SrMg2ReN4 in Pmn21 by HSE06 → calculated band gap 1.2 eV
Sc3Ni6Al2 in Im-3m by r2SCAN → calculated band gap 0.0 eV
CaSiN2 in Pna21 by r2SCAN → calculated band gap 3.9 eV; vs lab value: CaSiN2 (Pbca): optical gap = 4.5 eV (at an unstated temperature, by diffuse reflectance)
SrCaH2Cl2 in P4mm by HSE06 → calculated band gap 5.0 eV
RbMg4Sb2As in P4/mmm by HSE06 → calculated band gap 1.4 eV
Pb5S2Br6 in C2/m by HSE06 → calculated band gap 2.4 eV
HgSnF6 in R-3 by HSE06 → calculated band gap 4.5 eV
boric oxide-I by HSE06 → calculated band gap 8.5 eV; vs lab value: band gap = 9.0 eV (α, hexagonal)
Be4MnSe5 in I-4 by HSE06 → calculated band gap 3.3 eV
FeAl(BO3)2 in R-3 by GW (G₀W₀@r2SCAN) → calculated band gap 4.1 eV
Rb4Hg3F12 in R-3m by HSE06 → calculated band gap 0.0 eV
Ba7Ga4As9 in Pmmn by HSE06 → calculated band gap 0.0 eV
antifluorite diberyllium boride in Fm-3m by r2SCAN → calculated band gap 0.0 eV
C35H24N2O14Rh2 in P-1 by HSE06 → calculated band gap 2.8 eV
Li2PaPuO6 in R-3 by HSE06 → calculated band gap 2.9 eV
Ni12ZnSb3 in P4/mmm by r2SCAN → calculated band gap 0.0 eV
Rh2CuZn in P4/mmm by r2SCAN → calculated band gap 0.0 eV
ScGaI in P-3m1 by r2SCAN+rVV10 → calculated band gap 0.0 eV
Ba2TiSe4 in I4/mmm by HSE06 → calculated band gap 0.2 eV
Mn3Ta2S8 in Pbam by HSE06 → calculated band gap 0.0 eV
TaNbSe4 in P-6m2 by HSE06 → calculated band gap 0.4 eV
YNb3(PO4)6 in R3 by HSE06 → calculated band gap 4.6 eV
Y2Rh6Si in Fm-3m by r2SCAN → calculated band gap 0.0 eV
Li3MnPdO6 in C2 by HSE06 → calculated band gap 0.4 eV
Ba2(ClO2)4·7H2O in C2/c by HSE06 → calculated band gap 4.5 eV
NaInHfF6 in P-31c by HSE06 → calculated band gap 5.3 eV
tetragonal perovskite cesium strontium chloride by r2SCAN+rVV10 → calculated band gap 5.9 eV
CsCuPuS3 in Cmcm by HSE06 → calculated band gap 1.2 eV
CaMgCo2F8 in Cmmm by r2SCAN+U → calculated band gap 4.0 eV
Th2CF2 in P-3m1 by HSE06 → calculated band gap 0.0 eV
C8H18N2S in P-1 by HSE06 → calculated band gap 3.9 eV
LiAg2PO4 in I-4 by r2SCAN → calculated band gap 1.6 eV